Computed values

Crystal  Space group  Case  Functional  Remark  Result  lab value
SrI2  R-3m  -  BEEF-vdW  -  mean atomic volume 51 Å³/atom  SrI2 (Pbca): volume 41.18 Å³/atom (diffraction)
Zn2Ni2NbTi  P-3m1  uniaxially strained by +1% along [1-100]  HSE06  -  mean atomic volume 14 Å³/atom  -
β-SnTe  -  [110] axis strained by +3%, remaining dimensions unchanged  PBEsol  doubtful: the k-mesh, or the interpolation on it, may be too coarse  lowest ω_opt(Γ) (< 0 if imaginary) -37.57 cm^-1  -
Rh9TiZr2  P-3m1  -  PBEsol  -  calculated E_gap 0.0 eV  -
CaSiF6  Fm-3m  -  PET-MAD-S 1.6 (machine-learned potential)  -  lowest ω_opt(Γ) (< 0 if imaginary) -43.02 cm^-1  -
MoNbSSe3  P3m1  -  rVV10  -  second-order elastic constant C33 57.76 GPa; second-order elastic constant C44 9.37 GPa; isotropic Poisson ratio (VRH) 0.282  -
Mg3Hf4Zr2  P-1  at 1 GPa  r2SCAN  without LO-TO splitting  ω_max(Γ) 253 cm^-1  -
Sn2AuCu2Ag  I4mm  -  MS0  -  density of states within about 0.2 eV of the Fermi energy 0.299 states/eV per atom  -
GaRhV  I4mm  -  MACE-MPA-0 (machine-learned potential)  -  formation energy from the elements -0.4 eV atom⁻¹  -
hexagonal SnNi3  -  uniaxially strained by +1.2% along [1-100]  r2SCAN  -  cell parameter along the c axis 4.195 Å; volumetric mass density 9.716 g/cc; avg. NN distance r_NN 2.535 Å; shortest Sn–neighbor distance in the first coordination shell 2.614 Å; longest Sn–X distance (X = first-shell neighbor) 2.646 Å; mean transverse strain ε_trans -0.342 %  unstrained SnNi3 (DO19 (r), P63/mmc): a = 5.286, c = 4.243 Å
LaScSi  P4/nmm  -  mBEEF  -  formation energy from the elements -0.6 eV atom⁻¹  -
SrO2  Immm  +2% uniaxial strain along [100], other dimensions held  PBEsol  -  calculated direct gap E_g,dir 2.192 eV  -